First-principles data

Calculations on CuSe3Br (Pmna) with MS2 yield an elastic modulus C33 of 46.5 GPa, an elastic modulus C44 of 13.5 GPa and an elastic modulus C66 of 6.1 GPa.
Calculations on filled skutterudite Fe₄PrP₁₂ with DFT-PBEsol (remark: 4f moments left out) yield a magnetic moment per atom of 0.00 Bohr magnetons per atom.
Calculations on geikielite (magnesium titanium trioxide) (on the r2SCAN structure) with an optimally tuned hybrid yield a calculated direct band gap of 6.00 eV. Measurements on MgTiO3 (R-3) find a band gap of 3.7 eV (geikielite).
With r2SCAN0, we obtain for Cd3As2 (I41/acd) a unit cell dimension a of 12.744 angstrom and a unit-cell edge length c of 25.279 angstrom. As measured, it has a = 12.67, c = 25.48 Å (α, body-centered tetragonal, single crystal, X-ray Weissenberg photographs).
With DFT-PBE, we obtain for sodium triborate (NaB₃O₅) (P2₁/c, No. 14) a formation energy from the elements of -2.39 eV atom⁻¹. When NaB3O5 (P21/c) is measured, the formation enthalpy is -2299.1 kJ/mol, or -2.6476 eV/atom (monoclinic, 298 K).
With DFT-PBEsol, we obtain for CrB-type NiZr a formation energy from the elements of -0.48 eV atom⁻¹. As measured, it has a formation enthalpy of -97.1 kJ/mol (powder, calorimetry).
Calculations on zirconium dodecaboride (ZrB₁₂) (Fm3̄m, No. 225) with DFT-PBEsol yield a shear modulus (isotropic average) of 208 GPa, a Young's modulus (isotropic average) of 484 GPa, an effective isotropic Poisson ratio of 0.165, an elastic modulus C11 of 442 GPa, an elastic modulus C12 of 140 GPa and an elastic modulus C13 of 140 GPa. In the lab, it shows a C11 of 443 GPa (low-temperature measurement) and a C12 of 129 GPa (low-temperature measurement).
With PBE0, we obtain for zincochromite (zinc chromite) (remark: the highest polar mode's) a νTO(Γ) of 611 cm-1.